Simulation summary

MS2 predicts that S3 Se1 W2 (space group P2/m) has a calculated band gap of 1.0 eV.
HSE gives Au4 Br1 Cl3 (space group Imm2) a calculated band gap of 2.4 eV.
HSE06@PBE predicts that CdAs2 (cadmium diarsenide) (space group I4122) has a calculated band gap of 0.8 eV. In experiments on it, the band gap is 1.0 eV (tetragonal).
GGA-PBEsol gives the (010) Ge2 Ir1 Pt1 surface (space group Pmc21) (film 12.5 angstroms in thickness) a calculated band gap of 0.0 eV.
GW (G₀W₀@PBE) gives GaAlO3 (space group R32) a calculated band gap of 5.9 eV. Measurements on GaAlO3 (alloy, R-3c) find a band gap of 6.45 eV (film, XPS energy-loss onset).
HSEsol gives a (100) slab of HfSiSe (hafnium silicon selenide) (space group P4/nmm) (film 9.0 angstroms in thickness) a calculated band gap of 0.0 eV.
HSE06@PBE gives Mg1 O2 Zn1 (space group Pmn21) a calculated band gap of 3.5 eV. In experiments on Mg1 O2 Zn1 (alloy, P63mc), the band gap is 4.5 eV (film).
revPBE predicts that the (001) surface of rock-salt LaAs (space group Fm-3m) (9.2 Å film) has a calculated band gap of 0.0 eV.
GGA-PBE gives Al5 As2 P3 (space group R3m) a calculated band gap of 1.3 eV.
RPBE+D3 gives a two-dimensional (2D) nanosheet of S1 Se1 Sn1 (space group P3m1) (N = 4 layers) a calculated band gap of 0.7 eV. When S1 Se1 Sn1 (alloy, P-3m1) is measured, the band gap is 1.59 eV (nanostructure, diffuse reflectance).
AM05 predicts that the (001) C54 titanium disilicide surface (space group Fddd) (film 8.5 angstroms in thickness) has a calculated band gap of 0.0 eV. Measurements on bulk TiSi2 (face-centred orthorhombic, Fddd) find a band gap of 0 eV (a metal, no gap).
GGA-PBE gives the (10-10) Br1 I2 K3 surface (space group P-3m1) (film 8.6 angstroms in thickness) a calculated band gap of 3.2 eV.
LAK predicts that the (11-20) Br1 Cl1 Cs2 surface (space group R-3m) (film 5.0 angstroms in thickness) has a calculated band gap of 4.8 eV.
PW91 predicts that In2O3 (indium sesquioxide) (space group C2/m) has a calculated band gap of 0.8 eV. In experiments on In2O3 (Ia-3), the band gap is 2.7 eV (300 K, indirect).
HSE06@PBE predicts that a two-dimensional (2D) nanosheet of Mo1 Se3 Te1 W1 (space group C2/m) (N = 2 layers) has a calculated band gap of 1.4 eV.
LDA predicts that rhombohedral molybdenum(IV) sulfide has a calculated band gap of 0.7 eV.
r²SCAN gives Sc3Al2N5 (space group C2/m) a calculated band gap of 1.0 eV.
GGA-PBE gives the (100) O5 Ta1 V1 surface (space group Pmn21) (film 3.8 angstroms in thickness) a calculated band gap of 2.2 eV.
LDA (VWN) gives a (100)-oriented slab of Mo1 Ta1 (around 10 angstroms thick, outermost tantalum swapped out for tungsten) a calculated band gap of 0.0 eV.
GGA-PBE predicts that the (11-20) K2 Pt1 Si2 surface (space group P-3m1) (film 8.6 angstroms in thickness) (remark: doubtful: the gap is so narrow that the bands may be crossed or inverted) has a calculated band gap of 0.0 eV.
r²SCAN+D4 predicts that a two-dimensional (2D) nanosheet of Bi4 Sb2 Te9 (space group Cm) (1-layer) has a calculated band gap of 1.1 eV.
HSE03 predicts that the (010) surface of GeSiO4 (space group Cmmm) (9.2 Å film) has a calculated band gap of 3.6 eV.
HSE predicts that the (110) chalcopyrite zinc germanium diphosphide surface (space group I-42d) (film 3.9 angstroms in thickness) has a calculated band gap of 2.0 eV. In the lab, bulk ZnGeP2 (chalcopyrite, I-42d) shows a band gap of 2.1 eV.
revPBE+D3(BJ) gives Al2 As1 P1 (space group R3m) a calculated band gap of 1.6 eV.
HSE06@PBE gives the (100) surface of θ-Al2O3 (space group C2/m) (11.4 Å film) a calculated band gap of 6.3 eV. Measurements on bulk Al2O3 (θ, C2/m) find a band gap of 7.4 eV.
GLLB-SC gives the (10-10) wurtzite gallium(III) antimonide surface (film 3.7 angstroms in thickness) a calculated band gap of 2.0 eV. Measurements on GaSb (P63mc) find a band gap of 0.84 eV (nanostructure, monochromated valence EELS onset).
LDA gives Al1 Ga1 In2 Se6 (space group Cm) a calculated band gap of 0.7 eV.
GGA-PBEsol gives Ge1 N4 Si2 (space group Imma) a calculated band gap of 1.8 eV.
PBE+D3(BJ) gives a (110) slab of stishovite (silicon(IV) oxide) (space group P42/mnm) (film 15.0 angstroms in thickness) a calculated band gap of 3.8 eV. Experimentally, bulk SiO2 (P42/mnm) has an optical gap of 8.75 eV (single crystal, 290 K, optical absorption threshold).
GGA-PBEsol gives the (010) orthorhombic KCNS surface (film 6.6 angstroms in thickness) a calculated band gap of 4.3 eV.
r²SCAN predicts that the (100) Co2 Si2 Th1 surface (space group I4/mmm) (film 8.0 angstroms in thickness) has a calculated band gap of 0.0 eV.
PBE+D3(BJ) predicts that Li3 P1 S2 Se2 (space group Fmm2) has a calculated band gap of 2.2 eV.